First-principles data

PBEsol+U gives tetragonal barium titanium oxide (P4mm) a calculated VBM–CBM gap of 2.14 eV. In the lab, BaTiO3 (P4mm) shows a band gap of 3.25 eV.

HSE06 predicts that Sc2GaAl3N6 (Cm) has a calculated VBM–CBM gap of 2.61 eV.

PBE+D3(BJ) gives CsSnBr2I (Amm2) (ε_[001] = +1%, uniaxial) a calculated VBM–CBM gap of 0.33 eV. In experiments on unstrained CsSnBr2I (alloy, Pm-3m), the band gap is 1.65 eV (optical absorption onset).

SCAN gives MnFeAuAl (F-43m) a calculated VBM–CBM gap of 0.00 eV.

r²SCAN+rVV10 gives TaNbB2 (Amm2) a calculated VBM–CBM gap of 0.00 eV.

HSE06@PBE predicts that SnSi2 (P3m1) has a calculated VBM–CBM gap of 0.60 eV.

PBEsol gives ordered SrZr0.5Ti0.5O3 (P4/mmm) (P4/mmm-ordered, unlike-pair fraction 33%) a calculated VBM–CBM gap of 1.84 eV.

PW91 predicts that gallium sesquisulfide (Imm2) (pressure: 6 GPa) has a calculated VBM–CBM gap of 1.63 eV. In experiments on Ga2S3 (Cc) at ambient pressure, the band gap is 3.2 eV.

AM05 gives Sc2O2Se (I4/mmm) a calculated VBM–CBM gap of 1.17 eV.

optB88-vdW gives copper antimony disulphide (R3m) a calculated VBM–CBM gap of 0.00 eV. Experiment gives CuSbS2 (Pnma) a band gap of 1.5 eV.

PBEsol predicts that YInGa2O6 (R32) has a calculated VBM–CBM gap of 1.96 eV.

PBE0 gives GeSnO3 (Pm-3m) a calculated VBM–CBM gap of 3.69 eV.

r²SCAN+D3(BJ)-ATM predicts that AlBN2 (Imm2) (ε_[010] = +1.6%, uniaxial) has a calculated VBM–CBM gap of 2.89 eV.

GLLB-SC gives Cd2ZnS2Se (Imm2) (biaxially strained by -1.6% in the (010) plane) a calculated VBM–CBM gap of 1.87 eV.

r2SCAN gives ScCu2 (I4/mmm) (pressure: 15 GPa) a calculated VBM–CBM gap of 0.00 eV.

GW (G₀W₀@PBEsol) gives La2O2Te (I4/mmm) a calculated VBM–CBM gap of 3.13 eV.

PBE+D3 predicts that ordered GaTe0.5Se0.25S0.25 (P3m1) has a calculated VBM–CBM gap of 0.27 eV.

r2SCAN gives ordered Hf0.125Ti0.875Si0.875Ge0.125 (Pm) (pressure: 4.5 GPa) a calculated VBM–CBM gap of 0.00 eV.

PBEsol gives a sheet of Si a calculated VBM–CBM gap of 0.00 eV.

PBEsol gives SiGe (R-3m) a calculated VBM–CBM gap of 0.33 eV. Experiment gives Si0.5Ge0.5 (alloy, amorphous) an optical gap of 1.43 eV (film, hydrogenated a-Si,Ge:H, about 50 at.% Ge, magnetron sputtered, Tauc plot).

HSE06 predicts that ScSbSe2Te (R3m) has a calculated VBM–CBM gap of 1.39 eV.

HSE06 gives Al2NP (R3m) a calculated VBM–CBM gap of 0.31 eV.

HSEsol predicts that tungsten trisulphide (P6/mmm) has a calculated VBM–CBM gap of 0.00 eV.

PBE gives SnSi3 (P-4m2) (+3.6% shear strain between [001] and [100]) (remark: doubtful: the gap is so narrow that the bands may be crossed or inverted) a calculated VBM–CBM gap of 0.12 eV.